barium lanthanum chromium oxide Ba2La2Cr4O11 (No. 65) by PBE+U => volume 13 Å³ per atom
iridium nickel silicide IrNi3Si4 (No. 26) by SevenNet-l3i5 (machine-learned potential) => volume 13 Å³ per atom
MoS3SeW (No. 8) by PBE+D3(BJ) => volume 18 Å³ per atom
tantalum niobium silicide Ta2NbSi6 (No. 21), -1.5% biaxial strain in the (001) plane by DFT-r2SCAN => volume 14 Å³ per atom
marcasite FeTe2 (Pnnm) by DFT-PBEsol => volume 20 Å³ per atom; vs experimental value: volume = 21.44 Å³/atom (diffraction)
tungsten oxide WO3 (No. 221), +1% biaxial strain in the (001) plane by DFT-r2SCAN => volume 14 Å³ per atom; vs experimental value: unstrained WO3 (P21/c): volume = 13.22 Å³/atom (diffraction)
BrCsF2Tl (No. 44), +2% uniaxial strain along [001] by DFT-PBE => volume 30 Å³ per atom
tetragonal AgInSe2 by DFT (LDA) => volume 27 Å³ per atom; vs experimental value: volume = 27.00 Å³/atom (diffraction)
yttrium indium gallium nitride YInGa2N4 (No. 8) by DFT-PBE => volume 12 Å³ per atom
Ge3Ni4Si (No. 6), -2.4% biaxial strain in the (100) plane by MACE-MPA-0 (machine-learned potential) => volume 13 Å³ per atom
hafnium zirconium nitride HfZr2N3 (No. 71) by DFT-r2SCAN => volume 12 Å³ per atom
Mg2ZnO3 (Pmmm), at 3 GPa by vdW-DF-C09 => volume 9 Å³ per atom
AlB5N6 (No. 187) by PBE+D3(BJ) => volume 10 Å³ per atom
AlLuO6ScY (No. 146) by MACE-MPA-0 (machine-learned potential) => volume 12 Å³ per atom
Fe3PtNi4 (P4/mmm), -0.5% uniaxial strain along [001] by DFT-PBEsol => volume 11 Å³ per atom
manganese ruthenium platinum nitride Mn6RuPtN2 (No. 123), +2% biaxial strain in the (110) plane by DFT-PBE (remark: doubtful) => volume 12 Å³ per atom